Compound & Symmetry & Case & Functional & Volume [Å^3/atom] & experimental value \\
\hline
orthorhombic GeO$_8$Si$_3$ & #47 & - & PET-MAD-S 1.6 (machine-learned potential) & 8.2 & - \\
orthorhombic Ag$_2$NiSn & #31 & - & PBEsol & 16.1 & - \\
hexagonal C$_2$GeSn$_3$ & #186 & +3% biaxial strain in the (11-20) plane & PBEsol & 20.3 & - \\
tetragonal AlGaN$_3$Sc & #107 & +3% uniaxial strain along [110] & PBE & 10.2 & - \\
orthorhombic AgHgS & #63 & - & AM05 & 24.7 & - \\
rhombohedral F$_2$HLi & #166 & - & revPBE+D3(BJ) & 8.8 & - \\
orthorhombic hafnium silicate (HfSiO$_4$) & #65 & -1% biaxial strain in the (001) plane & PBE & 10.2 & unstrained HfSiO4 (I41/amd): volume = 10.73 Å³/atom (diffraction) \\
monoclinic Ge$_3$Si$_5$ & #8 & at 6 GPa & LDA & 19.4 & - \\
orthorhombic Ni$_3$Pd & #25 & - & EAM (force field) & 12.1 & - \\
LiZnAuSn & F-43m & - & r2SCAN & 17.4 & - \\
rhombohedral MgS$_2$ & #166 & - & PET-OMAD-S (machine-learned potential) & 20.2 & - \\
cubic Fe$_5$O$_8$Zn & #216 & -2.4% uniaxial strain along [110] & PBE & 10.7 & - \\
rhombohedral C$_4$NbZr$_3$ & #166 & +2% biaxial strain in the (0001) plane & PBEsol & 12.6 & - \\
zircon-type praseodymium orthovanadate & - & - & PBE+U & 15.3 & - \\
rhombohedral CuSTeZn & #160 & - & MACE-MPA-0 (machine-learned potential) & 23.1 & - \\
orthorhombic HZO (HfZrO$_4$) & #50 & +1% biaxial strain in the (100) plane & PET-OMAD-S (machine-learned potential) & 11.2 & - \\